Calculated properties

cubic Zn3CdO4 (Pm-3m, cubic) by GGA-PBE → elastic-constant Debye temperature T_D 415.1 K
HfSnS2Se2 (P3m1), neutral Sn-on-S antisite (next to 3 Sn), 24-atom cell by GGA-PBE (remark: doubtful) → net spin magnetisation per cell 0.438 Bohr magnetons, largest local magnetic moment (spin contribution) 0.117 Bohr magnetons
Al4BiAs2Sb (R3m), (11-20) surface, 10.7 Å film by MACE-MPA-0 (machine-learned potential) → E_surf 0.46 J m-2
tetragonal RuFe2Co2Ni (I4mm, tetragonal) by PET-OMat-S (machine-learned potential) → mean atomic volume 11.6 A^3/atom
monoclinic MgZn2Cd2O5 (Cm, monoclinic) by SevenNet-l3i5 (machine-learned potential) → mean atomic volume 14.0 A^3/atom
β-trisilicon tetranitride (P63/m, hexagonal) by DFT-LDA (remark: doubtful: it includes the strain energy of another functional's geometry) → formation energy from the elements -1.62 eV per atom [observed: formation enthalpy -828 kJ/mol (powder, 298.15 K, fluorine combustion calorimetry)]
cubic vanadium(III) nitride (F-43m, cubic), (110)-oriented surface, 13.8 Å slab by r²SCAN+rVV10 (remark: doubtful: it includes the strain energy of another functional's geometry) → E_surf 1.82 J m-2
VSnSe4 (P2/m), sheet, 2 layers by GGA-PBE → density of states N(E) averaged over approximately E_F ± 0.2 eV 0.478 states/eV per atom, spin polarisation in the vicinity of the Fermi level 61.60 %